First-principles data

A sheet of WSeTe (+3% biaxial strain in its plane) was studied in PBE (remark: without LO-TO splitting), where its highest-frequency Γ mode without LO–TO splitting equals 264 cm^-1.
4H-ZnS in P63mc (started as P63mc) was studied in MACE-MPA-0 (machine-learned potential), where its total-energy difference E − E_R3m equals 0.61 meV/atom.
GaAlB2N4 in Amm2 was studied in PBEsol, where its electron effective mass equals 0.50 m₀.
RuNiCu in I4mm was studied in PBE, where its cell volume per atom equals 12.3 Å3/atom.
InVSi2S2 in P4mm was studied in PBEsol, where its N(E) within ~0.2 eV of EF equals 0.481 states/eV per atom, its spin polarization near EF equals 45.86 % and its maximum atom-resolved spin moment equals 0.721 Bohr magnetons.
Fe7Co3Pd3Ni in P4mm (+3.6% biaxial strain in the (001) plane, other dimensions held) was studied in PBE, where its average distance from each atom to its closest neighbor equals 2.588 Å, its distance from palladium to the closest atom in its first coordination shell equals 2.738 Å and its distance from palladium to the furthest atom in its first coordination sphere equals 2.826 Å.
VNbO4 in I4_1md was studied in MS2 (remark: doubtful: it includes the strain energy of another functional's geometry), where its ΔEf equals -2.78 eV/atom.
Within PBEsol, FeNi2 in I4/mmm (+2.4% biaxial strain in the (001) plane, other dimensions held) is found to have an average distance from each atom to its closest neighbor of 2.492 Å, a distance from iron to the closest atom in its first coordination shell of 2.492 Å and a distance from iron to the furthest atom in its first coordination sphere of 2.531 Å.
ordered WSe1.25Te0.75 in Cm was studied in PET-OMAD-S+D3(BJ) (machine-learned potential) (remark: without LO-TO splitting), where its highest-frequency Γ mode without LO–TO splitting equals 300 cm^-1.
Within SCAN, Sr2PbMoO6 in Fm-3m is found to have an orientationally averaged effective hole mass (harmonic average) of 0.286 m₀.
Within HSE06, Na2Li2TeSe3 in P3m1 is found to have a calculated direct gap Eg,dir of 0.898 eV.
Within PBEsol, LaLuIn2O6 in R32 is found to have an electron effective mass of 0.39 m₀.
Within LDA, SnSb7 in R3m (+1% uniaxial strain along [11-20]) is found to have a cell volume per atom of 29.3 Å3/atom.
MnVSb2 in P-3m1 was studied in PET-OMat-S (machine-learned potential), where its VRH shear modulus G equals 33.16 GPa, its Young's modulus (Voigt–Reuss–Hill average) equals 85.31 GPa, its second-order elastic constant C11 equals 98.07 GPa, its second-order elastic constant C12 equals 69.78 GPa, its second-order elastic constant C13 equals 41.83 GPa and its second-order elastic constant C33 equals 99.57 GPa.
rock-salt YN in Fm-3m (+0.8% biaxial strain in the (001) plane) was studied in GW (G0W0@PBEsol), where its calculated direct gap Eg,dir equals 1.163 eV. Measurements on unstrained YN (Fm-3m) find a smallest direct gap of 1.45 eV (powder, optical absorption edge).
PtFeCoNi in Pmm2 was studied in PBEsol, where its ΔEf equals -0.06 eV/atom.